Relaxed structures from a DFT study of Au on Ti's site in BaTiO3 (P4mm)

They can include metastable forms and reference structures, such as a clean host or a free molecule. Learned potentials proposed many of the starting structures, and made any amorphous part.

A periodic cell (AuBa12O36Ti11, charge -1), relaxed in r2SCAN with forces of up to 0.20 eV/Å left:
60
Lattice="-3.972 -7.944 -4.1134 3.972 -7.944 4.1134 -7.944 3.972 4.1134" pbc="T T T"
Ti -5.988 -5.949 -2.146
O -1.981 -11.9 -2.017
O -3.949 -9.935 -2.027
O -1.982 -7.989 -2.043
O -5.948 -7.926 -2.014
O -7.919 -5.955 -2.009
O -4.01 -5.955 -2.013
Au -1.99 -5.957 -2.047
O -1.983 -3.929 -2.01
Ba -3.961 -11.906 0
Ba -3.954 -7.924 -0.008
Ba -0.03 -7.926 -0.013
Ba -3.94 -3.978 0.008
Ba -0.045 -3.986 -0.003
Ba -7.964 -3.944 -0.04
O -1.969 -13.886 0.106
O -1.94 -9.926 0.089
O -9.925 -5.968 0.087
O -5.952 -5.909 0.1
O -5.954 -2.011 0.1
O -1.975 -1.987 0.121
O -1.993 -5.991 0.38
Ti -5.961 -9.927 1.976
O -3.938 -9.929 1.992
Ti -1.993 -9.926 1.96
O -5.967 -7.904 2.008
Ti -9.915 -5.984 1.959
Ti -5.955 -5.957 1.954
Ti -5.931 -1.998 1.954
Ti -1.95 -1.991 2.046
O -1.975 -11.908 2.112
O 0.016 -9.927 2.113
O 1.991 -7.95 2.114
O -7.944 -5.958 2.097
Ti -1.99 -5.966 2.129
O -5.969 -3.962 2.124
O -7.91 -1.979 2.076
O -4.007 -1.99 2.09
O -5.96 -0.011 2.124
O -1.977 -7.991 2.191
O -4.008 -5.96 2.187
O 0.028 -5.961 2.186
O -1.98 -3.964 2.172
O -5.964 -9.933 3.755
Ba -7.935 -11.888 4.1
Ba -7.922 -7.969 4.09
Ba -4.01 -7.981 4.094
Ba 0.022 -7.965 4.128
Ba -3.98 -3.959 4.091
O -1.985 -1.959 4.055
Ba -3.958 -0.001 4.068
O -1.995 -6.012 4.246
O -5.979 -5.947 4.244
O -6.009 -1.984 4.224
Ti -2.03 -5.967 6.097
Ti -5.988 -5.925 6.102
O -1.987 -4.016 6.119
Ti -5.966 -1.982 6.073
O -4.017 -1.984 6.113
O -3.963 -5.956 6.231

A periodic cell (AuBa12O36Ti11, charge +1), relaxed in r2SCAN with forces of up to 0.20 eV/Å left:
60
Lattice="-3.972 -7.944 -4.1134 3.972 -7.944 4.1134 -7.944 3.972 4.1134" pbc="T T T"
Ti -6.038 -5.969 -2.161
O -1.983 -11.906 -2.015
O -3.975 -9.944 -2.024
O -5.965 -7.969 -2.006
O -1.988 -7.982 -2.007
O -7.92 -5.964 -2.029
O -4.001 -5.986 -2.003
Au -1.995 -5.973 -2.011
O -1.991 -3.963 -2.012
Ba -0.033 -7.953 -0.021
Ba -3.982 -7.95 -0.011
Ba -7.97 -3.966 -0.031
Ba -3.983 -3.991 -0.012
O -2 -13.908 0.105
O -5.963 -9.937 0.103
O -1.99 -9.946 0.111
O -9.933 -5.975 0.094
O -5.974 -5.966 0.116
O -1.99 -5.958 0.066
O -5.953 -1.995 0.096
O -1.98 -1.99 0.094
Ti -5.992 -9.937 1.928
Ti -9.934 -6.021 1.949
Ti -5.903 -2.012 1.942
Ti -1.954 -1.997 1.93
Ti -2.029 -9.963 1.956
Ti -5.996 -5.968 1.955
O -5.952 -11.932 2.084
O -1.982 -11.918 2.112
O -7.946 -9.936 2.087
O -3.968 -9.93 2.09
O 0.016 -9.929 2.095
O -5.961 -7.958 2.101
O 1.989 -7.967 2.098
O -1.981 -7.928 2.104
O -7.946 -5.977 2.099
O -3.957 -5.97 2.1
Ti -2.035 -5.988 2.084
O 0.016 -5.962 2.091
O -5.965 -3.977 2.106
O -1.989 -3.973 2.1
O -7.921 -1.981 2.094
O -4.003 -1.997 2.084
O -5.954 0.017 2.09
Ba -7.95 -7.981 4.102
Ba -4.004 -7.979 4.097
Ba -0.011 -7.954 4.094
O -1.994 -5.961 4.149
Ba -3.985 -3.973 4.078
Ba -0.013 -3.983 4.091
Ba -7.961 -0.013 4.089
Ba -3.979 -0.011 4.058
O -5.961 -9.949 4.21
O -5.966 -5.953 4.221
O -5.965 -1.989 4.224
Ti -2.058 -5.976 6.079
Ti -6.014 -5.911 6.068
Ti -5.989 -1.994 6.062
O -3.945 -5.961 6.195
Ba -3.973 -3.95 8.204

A periodic cell (AuBa12O36Ti11, charge -3), relaxed in r2SCAN with forces of up to 0.23 eV/Å left:
60
Lattice="-3.972 -7.944 -4.1134 3.972 -7.944 4.1134 -7.944 3.972 4.1134" pbc="T T T"
Ba -3.948 -7.894 -4.087
Ti -5.983 -5.903 -2.131
O -1.985 -11.964 -1.973
O -5.995 -7.96 -1.995
O -7.994 -5.958 -1.968
O -1.999 -8.185 -1.943
O -4.203 -5.981 -1.905
Ba -3.964 -11.888 -0.004
O -5.943 -9.924 -0.002
Ba -7.913 -7.94 -0.023
Ba -3.934 -7.909 -0.03
Ba -3.921 -3.979 -0.013
Ba -0.039 -3.993 -0.034
Ba -7.956 -3.921 0.009
O -1.996 -13.879 0.106
O -1.95 -9.976 0.129
O -9.937 -5.997 0.066
O -6 -5.929 0.135
O -5.916 -2.005 0.071
O -1.971 -1.927 0.137
O -2.018 -6.01 0.32
Au -9.898 -1.904 1.929
Ti -5.912 -9.867 1.982
O -3.955 -9.915 2.039
Ti -1.959 -9.896 1.989
Ti -9.909 -5.989 1.961
Ti -5.934 -5.908 1.985
Ti -5.903 -1.939 1.953
Ti -1.967 -1.939 2.026
O -2.026 -11.903 2.139
O -0.019 -9.876 2.105
O -5.949 -7.943 2.06
O 1.989 -7.881 2.148
O -7.932 -6.022 2.117
Ti -1.958 -5.924 2.088
O -5.902 -4.014 2.113
O -1.991 -3.998 2.15
O -0.006 -2.056 2.089
O -3.929 -2.022 2.118
O -5.925 -0.016 2.1
O 1.989 -11.641 2.221
O -2.003 -7.988 2.182
O -4.005 -5.996 2.184
O -0.007 -5.964 2.161
O -7.692 -2.057 2.172
O -5.987 -10.005 3.797
Ba -7.906 -7.957 4.12
Ba -3.988 -7.955 4.124
Ba 0.025 -7.932 4.121
Ba -7.977 -3.931 4.073
Ba -3.947 -3.941 4.096
O -2.004 -6.011 4.234
O -5.972 -5.918 4.212
O -5.944 -1.977 4.235
Ti -5.946 -5.886 6.1
Ti -1.98 -5.908 6.11
O -1.968 -4.019 6.129
Ti -5.923 -1.969 6.091
O -3.999 -1.98 6.148
O -3.958 -5.896 6.234

A periodic cell (AuBa12O36Ti11, charge -2, atomic moments summing to 1 μB), relaxed in r2SCAN with forces of up to 0.23 eV/Å left:
60
Lattice="-3.972 -7.944 -4.1134 3.972 -7.944 4.1134 -7.944 3.972 4.1134" pbc="T T T"
Ti -5.964 -5.911 -2.132
O -1.988 -11.937 -1.993
O -3.964 -9.964 -2.016
O -1.982 -8.096 -2.012
O -5.967 -7.948 -1.997
O -7.962 -5.958 -1.983
O -4.113 -5.949 -1.972
Au -1.976 -5.941 -2.047
Ba -3.952 -11.883 0.004
O -5.95 -9.918 -0.018
Ba -7.919 -7.936 -0.026
Ba -3.937 -7.912 -0.009
Ba -0.022 -7.91 -0.017
Ba -3.923 -3.97 0.006
Ba -0.032 -3.979 -0.009
Ba -7.957 -3.932 -0.014
O -1.987 -13.881 0.116
O -1.942 -9.941 0.115
O -9.93 -5.992 0.081
O -5.966 -5.919 0.122
O -5.925 -2.013 0.091
O -1.972 -1.967 0.134
O -2.02 -6.016 0.37
Ti -5.915 -9.867 1.991
O -3.951 -9.92 2.024
Ti -1.957 -9.895 1.984
O -5.956 -7.932 2.038
Ti -9.908 -5.975 1.966
Ti -5.935 -5.909 1.978
Ti -5.926 -1.95 1.96
Ti -1.961 -1.946 2.043
O -2.007 -11.91 2.129
O 1.996 -11.752 2.13
O -0.002 -9.905 2.114
O 1.986 -7.913 2.132
O -7.939 -5.994 2.113
Ti -1.955 -5.923 2.128
O -5.938 -3.992 2.122
O -7.793 -2 2.104
O -3.96 -2.005 2.107
O -5.933 -0.024 2.114
O -1.99 -8 2.199
O -4.018 -5.975 2.198
O 0.002 -5.961 2.182
O -1.984 -3.987 2.168
O -5.984 -9.975 3.788
Ba -7.924 -11.88 4.113
Ba -7.911 -7.956 4.105
Ba -3.993 -7.961 4.119
Ba 0.032 -7.944 4.13
Ba -3.959 -3.94 4.104
O -1.999 -6.014 4.245
O -5.977 -5.922 4.231
O -5.981 -1.98 4.229
Ti -5.946 -5.917 6.102
Ti -1.979 -5.92 6.111
O -1.976 -4.028 6.132
Ti -5.931 -1.971 6.084
O -4.016 -1.979 6.138
O -3.961 -5.929 6.237

A periodic cell (AuBa12O36Ti11, atomic moments summing to 1 μB), relaxed in r2SCAN with forces of up to 0.20 eV/Å left:
60
Lattice="-3.972 -7.944 -4.1134 3.972 -7.944 4.1134 -7.944 3.972 4.1134" pbc="T T T"
Ti -6.023 -5.971 -2.157
Au -1.996 -5.97 -2.056
O -1.984 -11.909 -2.012
O -3.97 -9.947 -2.02
O -5.96 -7.956 -2.001
O -1.991 -7.993 -2.033
O -7.915 -5.966 -2.017
O -4.008 -5.976 -2.023
O -1.987 -3.945 -2.025
Ba -3.986 -7.957 -0.017
Ba -0.035 -7.945 -0.025
Ba -7.972 -3.971 -0.039
Ba -3.963 -3.985 -0.014
Ba -0.032 -3.991 -0.019
O -1.993 -13.906 0.102
O -5.959 -9.925 0.076
O -1.969 -9.936 0.097
O -9.936 -5.984 0.094
O -5.961 -5.943 0.105
O -5.949 -2.007 0.094
O -1.982 -1.994 0.119
O -1.99 -5.962 0.23
Ti -5.919 -2.01 1.945
Ti -2.028 -9.953 1.954
Ti -6.007 -9.944 1.981
Ti -9.933 -6.008 1.952
Ti -5.987 -5.972 1.952
Ti -1.962 -2.003 1.979
O -1.977 -11.915 2.109
O -3.938 -9.931 2.054
O 0.023 -9.925 2.1
O -1.978 -7.951 2.139
O 1.992 -7.96 2.104
O -5.962 -7.926 2.066
O -7.946 -5.97 2.096
O -3.979 -5.968 2.137
Ti -2.033 -5.989 2.07
O 0.024 -5.965 2.133
O -5.963 -3.972 2.109
O -1.989 -3.961 2.141
O -7.916 -1.988 2.071
O -4.004 -1.996 2.092
O -5.957 -0.001 2.105
O -5.96 -9.945 3.94
Ba -7.954 -7.972 4.093
Ba -4.002 -7.979 4.09
Ba -0.004 -7.962 4.107
Ba -3.976 -3.964 4.084
Ba -0.025 -3.974 4.102
Ba -3.972 -0.019 4.068
O -1.994 -5.985 4.202
O -5.973 -5.947 4.222
O -5.988 -1.993 4.222
Ti -2.055 -5.979 6.08
Ti -6.014 -5.928 6.069
Ti -6.002 -1.995 6.068
O -3.956 -5.963 6.212
O -1.984 -4.01 6.172
O -3.992 -1.993 6.167
Ba -3.979 -3.963 8.209

A periodic cell (AuBa26O78Ti25, charge -1), relaxed in r2SCAN:
130
Lattice="11.9159 3.972 0 0 11.9159 -4.1134 3.972 0 12.3402" pbc="T T T"
Ti 1.989 9.903 -2.176
Ti 5.939 9.942 -2.154
Ti 9.922 9.934 -2.153
Ti 9.949 13.908 -2.16
O 5.947 7.947 -2.009
O 1.983 7.982 -2.026
O 3.971 9.938 -2.011
O 7.942 9.934 -2.007
O 11.919 9.943 -2.016
O 1.98 11.877 -2.035
O 5.954 11.912 -2.007
O 9.92 11.926 -2.004
O 7.928 13.902 -2.02
O 11.908 13.907 -2.02
O 1.991 1.988 -0.378
Ba 3.943 3.936 -0.051
Ba 11.944 7.915 -0.051
Ba 7.927 3.962 -0.043
Ba 3.963 7.948 -0.04
Ba 7.931 7.947 -0.039
Ba 3.957 11.947 -0.011
Ba 7.924 11.928 -0.024
Ba 11.912 11.916 -0.043
O 5.958 1.981 0.105
O 5.939 5.946 0.104
O 1.981 5.964 0.089
O 9.919 5.955 0.08
O 1.982 9.939 0.114
O 5.943 9.926 0.095
O 9.938 9.922 0.097
O 9.944 13.909 0.092
Ti 5.918 5.949 1.948
Ti 1.972 5.982 1.937
Ti 9.891 5.953 1.938
Ti 5.946 9.929 1.947
Ti 9.929 9.92 1.936
Ti 9.92 13.898 1.945
Ti 5.979 1.984 1.969
Ti 1.974 9.959 1.959
Au 1.979 1.985 2.058
O 4.006 1.987 2.081
O 1.985 4.014 2.076
O 5.958 3.979 2.1
O 9.919 3.97 2.098
O 3.972 5.952 2.099
O 7.961 5.956 2.085
O 11.866 5.956 2.068
O 1.983 7.915 2.097
O 5.959 7.929 2.085
O 9.928 7.944 2.092
O 3.969 9.913 2.097
O 7.946 9.923 2.085
O 11.912 9.923 2.093
O 5.949 11.889 2.079
O 9.935 11.909 2.085
O 7.975 13.897 2.072
O 11.927 13.89 2.092
O 13.893 15.851 2.178
Ba 3.96 3.943 4.106
Ba 7.927 3.961 4.092
Ba 11.926 3.992 4.092
Ba 3.962 7.936 4.081
Ba 7.944 7.937 4.07
Ba 11.927 7.927 4.09
Ba 3.979 11.905 4.09
Ba 7.939 11.916 4.053
Ba 11.912 11.909 4.075
O 5.946 1.985 4.215
O 5.95 5.959 4.198
O 9.935 5.961 4.221
O 5.956 9.892 4.18
O 9.934 9.923 4.215
O 13.893 9.918 4.23
O 9.965 13.894 4.193
O 13.9 13.882 4.226
O 1.948 1.991 4.488
Ti 5.953 9.928 6.03
Ti 9.912 13.892 6.042
Ti 5.935 1.986 6.147
Ti 5.956 5.96 6.053
Ti 9.935 5.956 6.071
Ti 9.922 9.928 6.057
Ti 13.894 9.919 6.076
O 5.958 11.876 6.09
Ti 13.891 13.895 6.068
O 5.954 3.991 6.191
O 9.934 3.97 6.209
O 3.968 5.962 6.208
O 7.936 5.961 6.205
Ti 13.891 5.968 6.236
O 5.957 7.94 6.191
O 9.924 7.953 6.215
O 3.978 9.93 6.209
O 7.942 9.932 6.201
O 11.907 9.934 6.217
O 9.928 11.916 6.207
O 13.898 11.918 6.226
O 11.93 13.9 6.213
O 3.974 1.986 6.268
O 11.864 5.963 6.294
O 13.889 7.98 6.299
O 5.98 1.986 8.149
Ba 3.982 3.983 8.204
Ba 7.938 3.965 8.172
Ba 11.893 3.96 8.218
Ba 3.968 7.947 8.18
Ba 7.941 7.949 8.179
Ba 11.89 7.961 8.225
Ba 7.916 11.943 8.18
Ba 11.905 11.919 8.192
O 5.955 6 8.306
O 9.9 5.96 8.342
O 5.959 9.928 8.315
O 9.915 9.941 8.339
O 13.897 9.947 8.349
O 13.906 13.908 8.338
O 13.851 5.96 8.354
O 3.929 1.986 10.216
Ti 5.956 1.968 10.184
O 7.987 1.981 10.211
O 5.957 4.017 10.206
Ti 5.96 5.933 10.151
Ti 9.919 5.956 10.182
Ti 13.903 5.956 10.202
O 9.919 3.968 10.323
O 13.897 3.972 10.335
O 7.927 5.968 10.332
O 11.888 5.96 10.335
O 13.897 7.949 10.337
Ba 4.002 0.021 12.292

A periodic cell (AuBa26O78Ti25, charge +1), relaxed in r2SCAN with forces of up to 0.12 eV/Å left:
130
Lattice="11.9159 3.972 0 0 11.9159 -4.1134 3.972 0 12.3402" pbc="T T T"
Ti 2.001 9.86 -2.154
Ti 5.955 9.934 -2.155
Ti 9.923 9.925 -2.154
Ti 9.976 13.9 -2.163
O 5.953 7.939 -2
O 1.981 7.976 -2.004
O 3.969 9.927 -2.001
O 7.947 9.922 -2.004
O 11.918 9.931 -1.996
O 1.976 11.891 -1.993
O 5.959 11.911 -1.997
O 9.921 11.916 -2.004
O 7.914 13.897 -2.008
O 11.899 13.899 -2.004
Ba 3.953 3.949 -0.003
Ba 7.938 3.97 -0.038
Ba 3.972 7.944 -0.024
Ba 7.929 7.943 -0.034
Ba 11.918 7.924 -0.006
Ba 3.976 11.911 -0.012
Ba 7.946 11.904 -0.022
Ba 11.902 11.91 -0.024
O 1.978 1.986 0.121
O 5.964 1.985 0.115
O 1.982 5.969 0.119
O 5.956 5.955 0.124
O 9.915 5.957 0.094
O 1.978 9.926 0.121
O 5.953 9.928 0.122
O 9.925 9.921 0.12
O 9.921 13.898 0.117
Ti 9.857 5.954 1.949
Ti 6.029 1.983 1.959
Ti 1.955 6.02 1.964
Ti 5.903 5.951 1.96
Ti 5.955 9.924 1.96
Ti 9.917 9.917 1.958
Ti 1.979 9.968 1.956
Ti 9.922 13.893 1.956
Au 1.98 1.985 2.12
O 3.99 1.987 2.119
O 1.983 3.996 2.123
O 5.966 3.98 2.116
O 9.916 3.964 2.108
O 3.981 5.959 2.112
O 7.973 5.96 2.103
O 11.885 5.956 2.115
O 1.982 7.915 2.113
O 5.962 7.942 2.116
O 9.922 7.946 2.111
O 3.961 9.92 2.113
O 7.936 9.931 2.112
O 11.91 9.933 2.114
O 5.949 11.915 2.117
O 9.925 11.918 2.112
O 11.92 13.894 2.112
Ba 3.972 3.973 4.107
Ba 7.942 3.971 4.095
Ba 11.897 3.97 4.104
Ba 3.97 7.949 4.095
Ba 7.934 7.945 4.092
Ba 11.896 7.949 4.106
Ba 3.973 11.905 4.092
Ba 7.945 11.908 4.086
Ba 11.902 11.921 4.096
O 1.979 1.983 4.196
O 5.958 1.982 4.229
O 5.96 5.955 4.231
O 9.923 5.957 4.233
O 5.955 9.928 4.244
O 9.922 9.929 4.239
O 13.899 9.93 4.23
O 9.923 13.899 4.238
O 13.899 13.9 4.234
Ti 5.959 1.979 6.065
Ti 5.946 5.955 6.07
Ti 9.91 5.956 6.073
Ti 5.951 9.922 6.086
Ti 9.913 9.932 6.079
Ti 13.887 9.943 6.068
Ti 9.92 13.896 6.079
Ti 13.897 13.908 6.073
O 3.959 1.98 6.219
O 7.939 1.982 6.224
O 5.953 3.965 6.228
O 9.93 3.969 6.227
O 13.897 3.964 6.219
O 3.971 5.951 6.224
O 7.944 5.952 6.225
O 11.927 5.952 6.222
Ti 13.891 5.977 6.179
O 5.955 7.935 6.228
O 9.929 7.94 6.231
O 13.898 7.93 6.221
O 3.971 9.933 6.23
O 7.942 9.931 6.233
O 11.919 9.928 6.226
O 5.953 11.922 6.225
O 9.924 11.915 6.233
O 13.903 11.913 6.225
O 11.918 13.904 6.223
Ba 3.97 3.975 8.204
Ba 7.946 3.966 8.196
Ba 11.896 3.964 8.21
Ba 3.969 7.932 8.198
Ba 7.941 7.933 8.199
Ba 11.898 7.949 8.211
Ba 7.929 11.931 8.224
Ba 11.919 11.914 8.198
O 5.954 1.982 8.347
O 9.922 5.954 8.349
O 13.897 5.955 8.27
O 5.953 9.921 8.344
O 9.926 9.931 8.348
O 13.902 9.923 8.348
O 13.9 13.905 8.344
O 5.956 5.953 8.357
Ti 5.955 1.962 10.165
Ti 5.952 5.904 10.195
Ti 9.913 5.953 10.188
Ti 13.893 5.958 10.183
O 3.963 1.988 10.318
O 7.931 1.988 10.337
O 5.952 3.976 10.339
O 9.922 3.973 10.344
O 13.905 3.984 10.323
O 7.935 5.959 10.345
O 11.926 5.956 10.318
O 13.904 7.93 10.325
Ba 3.983 0.018 12.33

A periodic cell (AuBa26O78Ti25, charge -3), relaxed in r2SCAN:
130
Lattice="11.9159 3.972 0 0 11.9159 -4.1134 3.972 0 12.3402" pbc="T T T"
O 5.982 13.894 -4.062
Ti 1.975 9.896 -2.203
Ti 5.936 9.942 -2.172
Ti 9.914 9.93 -2.152
Ti 9.927 13.912 -2.175
O 1.981 7.885 -2.016
O 5.956 7.921 -2.015
O 3.997 9.872 -2.044
O 7.948 9.895 -2.014
O 11.906 9.905 -2.01
O 1.984 11.671 -1.965
O 6.007 11.866 -2.037
O 9.921 11.89 -2.013
O 11.892 13.846 -2.042
O 7.996 13.872 -2.002
O 1.975 1.946 -0.34
Ba 3.945 11.952 -0.055
Ba 3.934 3.941 -0.022
Ba 7.928 3.969 -0.048
O 9.888 5.963 0.046
Ba 3.964 7.949 -0.044
Ba 7.919 7.95 -0.042
Ba 11.941 7.916 -0.021
Ba 7.934 11.924 -0.031
Ba 11.904 11.922 -0.044
O 1.974 5.979 0.057
O 5.931 5.953 0.083
O 1.982 9.902 0.122
O 5.94 9.936 0.086
O 9.922 9.931 0.089
O 9.948 13.917 0.096
Au 1.977 2.013 1.921
Ti 5.992 1.993 1.937
Ti 1.977 6.007 1.927
Ti 5.937 5.959 1.941
Ti 9.873 5.958 1.923
Ti 5.941 9.934 1.943
Ti 9.923 9.924 1.938
Ti 9.926 13.903 1.944
Ti 1.975 9.939 1.955
O 9.875 3.948 2.073
O 5.988 3.994 2.072
O 3.982 6.02 2.084
O 7.876 5.983 2.113
O 1.975 8.008 2.14
O 5.953 7.965 2.078
O 9.865 7.987 2.078
O 3.972 9.947 2.096
O 7.925 9.961 2.087
O 11.868 9.993 2.081
O 5.948 11.909 2.085
O 9.913 11.937 2.09
O 11.909 13.92 2.101
O 4.216 1.959 2.167
O 1.973 4.234 2.187
O 11.649 5.972 2.17
Ba 11.933 4.001 4.049
Ba 3.943 3.94 4.061
Ba 7.923 3.965 4.085
Ba 11.924 7.927 4.059
Ba 3.965 7.953 4.08
Ba 7.92 7.95 4.072
Ba 3.977 11.917 4.085
Ba 7.936 11.922 4.061
Ba 11.906 11.927 4.082
O 5.997 1.987 4.247
O 5.928 5.954 4.206
O 9.871 5.963 4.243
O 5.95 9.9 4.192
O 9.927 9.928 4.217
O 9.956 13.902 4.207
O 13.9 13.905 4.24
O 13.886 9.979 4.253
O 1.954 1.989 4.417
Ti 5.943 1.985 6.125
Ti 5.941 5.96 6.058
Ti 9.918 5.953 6.073
Ti 5.949 9.944 6.058
Ti 9.918 9.925 6.065
Ti 13.889 9.925 6.078
O 5.956 11.862 6.11
Ti 9.921 13.898 6.065
Ti 13.896 13.904 6.081
O 3.972 1.995 6.246
O 7.968 1.998 6.208
O 5.946 3.99 6.199
O 9.921 3.98 6.215
O 3.959 5.96 6.214
O 7.922 5.96 6.218
Ti 13.886 5.957 6.177
O 5.947 7.927 6.189
O 9.915 7.953 6.219
O 3.969 9.93 6.215
O 7.946 9.927 6.207
O 11.901 9.937 6.221
O 9.923 11.912 6.213
O 13.897 11.925 6.242
O 11.921 13.901 6.209
O 13.888 3.963 6.273
O 11.866 5.967 6.262
O 13.883 7.976 6.266
O 5.968 1.979 8.2
Ba 3.974 3.975 8.198
Ba 7.93 3.968 8.181
Ba 11.898 3.969 8.21
Ba 3.963 7.934 8.182
Ba 7.933 7.933 8.177
Ba 11.894 7.946 8.214
Ba 7.913 11.947 8.199
Ba 11.915 11.911 8.192
O 5.943 5.971 8.31
O 9.898 5.953 8.338
O 13.854 5.962 8.346
O 5.955 9.899 8.262
O 9.923 9.925 8.315
O 13.893 9.93 8.342
O 13.905 13.902 8.311
O 3.924 1.98 10.235
Ti 5.966 2.007 10.191
O 7.973 1.978 10.235
O 5.953 3.98 10.24
Ti 5.947 5.963 10.171
Ti 9.914 5.959 10.188
Ti 13.903 5.961 10.207
O 9.915 3.962 10.333
O 13.898 3.969 10.344
O 7.933 5.934 10.331
O 11.884 5.943 10.324
O 13.896 7.938 10.344
Ba 3.999 0.032 12.314

A periodic cell (AuBa26O78Ti25, charge -2, atomic moments summing to 1 μB), relaxed in r2SCAN:
130
Lattice="11.9159 3.972 0 0 11.9159 -4.1134 3.972 0 12.3402" pbc="T T T"
O 5.985 13.9 -4.031
Ti 1.986 9.92 -2.185
Ti 5.944 9.946 -2.157
Ti 9.938 13.915 -2.166
Ti 9.927 9.938 -2.15
O 1.991 7.931 -2.018
O 5.959 7.939 -2.008
O 3.992 9.909 -2.021
O 7.952 9.921 -2.006
O 11.922 9.926 -2.009
O 1.992 11.771 -2.015
O 5.988 11.897 -2.015
O 9.932 11.911 -2.005
O 7.976 13.893 -2.01
O 11.911 13.88 -2.025
O 1.987 1.97 -0.346
Ba 3.948 3.946 -0.031
Ba 7.937 3.971 -0.038
Ba 11.952 7.923 -0.034
Ba 3.972 7.953 -0.036
Ba 7.933 7.952 -0.035
Ba 7.94 11.93 -0.027
Ba 11.92 11.926 -0.038
Ba 3.966 11.951 -0.023
O 1.987 5.984 0.079
O 5.944 5.954 0.098
O 9.905 5.963 0.069
O 1.992 9.932 0.119
O 5.951 9.937 0.096
O 9.94 9.932 0.098
O 9.954 13.917 0.098
Ti 1.988 5.983 1.936
Ti 5.948 5.959 1.95
Ti 9.906 5.961 1.935
Ti 9.938 9.926 1.942
Ti 9.935 13.903 1.946
Au 1.988 1.995 2.045
Ti 5.98 1.992 1.954
Ti 1.986 9.943 1.96
Ti 5.955 9.932 1.95
O 4.127 1.986 2.105
O 5.984 3.99 2.092
O 9.906 3.963 2.091
O 1.989 4.132 2.111
O 3.985 5.992 2.098
O 7.921 5.972 2.102
O 11.759 5.968 2.101
O 1.988 7.972 2.119
O 5.964 7.953 2.086
O 9.904 7.968 2.091
O 3.981 9.937 2.099
O 7.946 9.946 2.09
O 11.901 9.964 2.095
O 5.96 11.905 2.086
O 9.934 11.927 2.092
O 11.924 13.911 2.099
O 13.9 15.866 2.175
Ba 3.965 3.949 4.091
Ba 7.934 3.966 4.089
Ba 11.934 3.995 4.083
Ba 3.973 7.946 4.081
Ba 7.942 7.945 4.074
Ba 11.932 7.933 4.086
Ba 3.991 11.916 4.094
Ba 7.948 11.922 4.062
Ba 11.922 11.92 4.081
O 5.975 1.99 4.238
O 5.948 5.959 4.208
O 9.918 5.965 4.233
O 5.963 9.9 4.19
O 9.941 9.928 4.22
O 13.899 9.943 4.243
O 9.968 13.902 4.203
O 13.908 13.895 4.237
O 1.958 1.992 4.463
Ti 5.962 9.944 6.047
Ti 5.953 1.99 6.14
Ti 5.958 5.968 6.06
Ti 9.938 5.959 6.076
Ti 9.928 9.931 6.065
Ti 13.899 9.927 6.082
O 5.967 11.867 6.111
Ti 9.932 13.9 6.056
Ti 13.904 13.905 6.077
O 7.978 1.994 6.201
O 5.958 3.995 6.2
O 9.935 3.978 6.214
O 3.972 5.964 6.214
O 7.94 5.964 6.213
Ti 13.902 5.964 6.218
O 5.961 7.936 6.195
O 9.929 7.956 6.22
O 3.979 9.931 6.215
O 7.955 9.932 6.209
O 11.914 9.938 6.223
O 9.934 11.917 6.215
O 13.905 11.922 6.236
O 11.93 13.902 6.214
O 3.981 1.994 6.265
O 11.872 5.967 6.284
O 13.895 7.98 6.289
O 5.983 1.984 8.189
Ba 3.989 3.985 8.207
Ba 7.943 3.974 8.179
Ba 11.906 3.968 8.216
Ba 3.974 7.948 8.186
Ba 7.945 7.947 8.183
Ba 11.9 7.958 8.223
Ba 11.921 11.919 8.198
Ba 7.924 11.95 8.188
O 5.959 5.989 8.313
O 9.908 5.961 8.345
O 5.966 9.914 8.295
O 9.927 9.939 8.333
O 13.903 9.944 8.348
O 13.914 13.909 8.326
O 13.861 5.964 8.353
O 3.93 1.988 10.235
Ti 5.982 2.009 10.2
O 7.987 1.984 10.231
O 5.965 4 10.232
Ti 5.962 5.969 10.165
Ti 9.927 5.963 10.189
Ti 13.913 5.965 10.208
O 9.926 3.968 10.332
O 13.904 3.972 10.343
O 7.94 5.954 10.336
O 11.895 5.955 10.333
O 13.903 7.949 10.346
Ba 4.009 0.034 12.301
